First-principles data

r²SCAN+D4 predicts that CuGa2O3(OH) (Pmn21) has a magnetic moment per atom of 0.00 μB per atom.
DFT-r2SCAN predicts that WAlSi (#43) has a mean atomic volume of 14.2 Å^3/atom.
DFT-r2SCAN gives cubic antiperovskite Ca3GeO (Pm-3m) a mean atomic volume of 20.8 Å^3/atom. Measurements on it find a volume of 21.14 Å³/atom (diffraction).
r²SCAN+rVV10 gives Cs₂Zn₂₅Te₂₆ (#115) a formation enthalpy of -0.56 eV atom⁻¹.
HSE06 with spin-orbit coupling where it matters, at 300 K gives Mg₃ZnBeTe₅ (#1) (carriers: holes) a m*_DOS,h (HSE06) of 0.82 mₑ.
DFT-r2SCAN gives the (011) Mn₄ScN₅ surface (#71) a WF of 4.39 eV.
r²SCAN+rVV10 gives a neutral Se vacancy in AlGeSe (R-3m) (Se-rich) an E_form of 4.05 eV.
DFT-r2SCAN predicts that the (331) surface of OsBe4Ge (F-43m) has a specific surface energy of 1.91 J/m^2.
HSE06+D3 gives CuBr (Pnma) a magnetic moment per atom of 0.00 μB per atom.
DFT-r2SCAN gives VCoRu3Al3 (R-3m) a D_calc of 7.99 g cm⁻³, a formation energy with respect to competing phases of 42 meV atom⁻¹, a cohesion energy of 5.53 eV atom⁻¹ and a density of states at the Fermi level of 0.46 per eV per atom.
DFT-r2SCAN gives ordered ZnTe₀.₂S₀.₈ (#82) a donor level depth E_C − E_D (hydrogenic model) of 29.9 meV, an a_B* of a hydrogen-like donor of 26.1 Å and an ε_static (point-charge screening) of 9.2.
DFT-r2SCAN predicts that Ge6Si3P4S12 (P-43m) has a compression modulus of 11 GPa.
DFT-HSE06 predicts that Ba₅Ru₉O₂₈ (#1) has a calculated band gap E_g of 1.85 eV.
DFT-HSE06 gives TlSr₂Cl₅ (#14) a calculated band gap E_g of 5.23 eV.
DFT-r2SCAN predicts that LuAgOTe (P4/nmm) has a magnetic moment per atom of 0.00 μB per atom.
r²SCAN+rVV10 gives V_Al (q = 0) in ordered Ga₀.₅Al₀.₅Te (#8) a M_tot(with vacancy) − M_tot(pristine) of 0.00 μB.